Calculated properties

1. GdNaCs2Cl6 double perovskite: PBE+U lattice constant a 10.97 Å [measured: a = 10.792 Å (elpasolite (cubic K2NaAlF6 type), powder X-ray diffraction)]
2. orthorhombic In2B4As3P3 (space group Amm2): PBE+D3(BJ) volume 18.0 Å³ per atom
3. rhombohedral Sn2GeSi (space group R3m): TPSS volume 28.7 Å³ per atom
4. orthorhombic NiFe3B2 (space group Fmm2), -3% uniaxial strain parallel to [001]: DFT-PBEsol density of states within about 0.2 eV of the Fermi level 0.762 states/eV per atom, spin polarisation near the Fermi level -22.90 %, largest spin moment on one atom 1.990 μB, uniaxial stress, positive in tension -10.40 GPa
5. rhombohedral MoLiSe2 (space group R-3m): PET-OMAD-S (machine-learned potential) (remark: without LO-TO splitting) highest zone-center phonon frequency 319 cm⁻¹
6. monoclinic W2S3Se (space group Cm): GFN1-xTB (tight binding) volume 17.3 Å³ per atom
7. orthorhombic TiZrPb2O6 (space group Pmm2): DFT-r2SCAN theoretical band gap 2.71 eV
8. orthorhombic TaScO4 (space group Cmmm): DFT-PBE (remark: without LO-TO splitting) highest zone-center phonon frequency 794 cm⁻¹
9. InGaAlN3 (space group Cc): DFT-PBEsol mean electron effective mass 0.18 electron masses
10. Ba2SrHf3O9 (space group P4/mmm): DFT-PBE volume 14.6 Å³ per atom
11. GeGaSbSe4, isolated sheet: HSE06@PBE ionization potential 5.28 eV
12. tetragonal TiHfPb2O6 (space group P4/mmm): SCAN hole mass (harmonic mean over directions) 0.454 m_e
13. trigonal Co4MnO5 (space group P3m1): PBE+U volume 12.6 Å³ per atom
14. NiAs-type TiS, +3% uniaxial strain parallel to [11-20]: vdW-DF-C09 (remark: without LO-TO splitting) highest zone-center phonon frequency 355 cm⁻¹
15. trigonal Zn2SSe (space group P3m1), external pressure of 2 GPa: DFT-HSE06 theoretical smallest direct gap 2.581 eV
16. tetragonal AlGaCo6 (space group P4/mmm), external pressure of 1.5 GPa: PW91 net magnetic moment 0.96 μB per atom
17. rhombohedral GeSi2N4 (space group R3m), -3% uniaxial strain parallel to [0001]: revTPSS theoretical smallest direct gap 2.500 eV
18. monoclinic Sn3N2P2 (space group P21/m): DFT-PBEsol volume 21.4 Å³ per atom
19. hcp La (space group P63/mmc), under biaxial strain of +1.6% in the (0001) plane, other dimensions fixed: DFT-PBEsol density of states within about 0.2 eV of the Fermi level 1.874 states/eV per atom, mean Fermi velocity 3.626 10⁵ m/s, energy relative to the unstrained cell 3.013 meV/atom, mean in-plane stress, positive in tension 0.887 GPa
20. hexagonal close-packed Rh: DFT-r2SCAN (remark: without LO-TO splitting) highest zone-center phonon frequency 244 cm⁻¹
21. monoclinic Si4GeCSn2 (space group Cm), -0.75% equibiaxial strain in (001): DFT (LDA) density of states within about 0.2 eV of the Fermi level 0.097 states/eV per atom, energy relative to the unstrained cell 1.234 meV/atom, mean in-plane stress, positive in tension -1.253 GPa
22. monoclinic CdSnO2 (space group P21/m), fixed SnZnO2 cell: PBEsol0 (remark: doubtful) theoretical smallest direct gap 2.187 eV
23. tetragonal Tl2Ge2Cl3Br3 (space group P-4m2), external pressure of 1.5 GPa: DFT-PBEsol change in volume -4.405 %
24. hexagonal InScZrC (space group P-6m2): DFT-PBEsol volume 18.0 Å³ per atom
25. orthorhombic AlB3N4 (space group Imm2): PET-MAD-S 1.6 (machine-learned potential) (remark: doubtful: it includes the strain energy of another functional's geometry) formation energy -0.98 eV per atom
26. corundum V2O3 (space group R-3c): DFT (LDA) volume 9.1 Å³ per atom [measured: volume = 9.91 Å³/atom (diffraction)]
27. monoclinic PbSi2N4 (space group Cc): DFT-PBE lowest optical phonon at the zone centre (negative if imaginary) 74.64 cm⁻¹
28. Y2Sc5AlN8 (space group C222): PET-OMat-S (machine-learned potential) volume 12.1 Å³ per atom
29. rhombohedral PbSrO2 (space group R-3m), external pressure of 4 GPa: PET-MAD-S 1.6 (machine-learned potential) elastic constant C44 61.81 GPa
30. hexagonal BN (space group P-6m2), +3% equibiaxial strain in (0001): HSE06@PBE theoretical smallest direct gap 5.603 eV [measured: BN (hexagonal (layered), P63/mmc): smallest direct gap = 6.42 eV (film, 300 K, photocurrent excitation spectroscopy)]
31. orthorhombic Ni2Er3GeP (space group Pbcm): DFT-PBE volume 18.3 Å³ per atom
32. InGaN2 (space group P3m1): DFT-PBE mean electron effective mass 0.06 electron masses